At the PBE level, Ru2GeSi [Fm-3m] (remark: without LO-TO splitting) shows a highest zone-center phonon frequency of 261 cm⁻¹.
At the PET-MAD-S 1.6 (machine-learned potential) level, Si5GeN8 [Pm] (+1.5% biaxial strain in the (001) plane) shows an energy relative to the unstrained cell of 6.256 meV/atom and a mean in-plane stress, positive in tension of 6.204 GPa.
At the LDA level, BaFe2S3 [Cmcm] shows a density of states within about 0.4 eV of the Fermi level of 0.564 states/eV per atom.
According to Stillinger-Weber (force field), a 2D sheet of MoTe2 (molybdenum(IV) telluride) (+1.2% biaxial strain in its plane) has an energy relative to the unstrained cell of 3.428 meV/atom and a mean in-plane stress, positive in tension of 1.211 N/m.
At the GW (G₀W₀@PBE) level, InAlN2O8 [C2] shows a calculated band gap of 5.50 eV.
According to r2SCAN, rock-salt caesium bromide (remark: doubtful) has a hole mass (harmonic mean over directions) of 1.655 m_e.
In experiments on ZnTe (F-43m), the volume is 28.08 Å³/atom (diffraction). At the PBE+D3(BJ) level, sphalerite zinc telluride shows a volume of 27.9 Å³ per atom.
According to PBEsol, a 2D sheet of MoSSe has a lattice constant a of 3.202 Å, a lattice constant b of 11.07 Å, a mean distance to the nearest neighbour of 2.430 Å, a height between the outermost atoms of 3.506 Å, a shortest distance from S to its first shell of neighbours of 2.380 Å and a longest distance from S to its first shell of neighbours of 2.394 Å.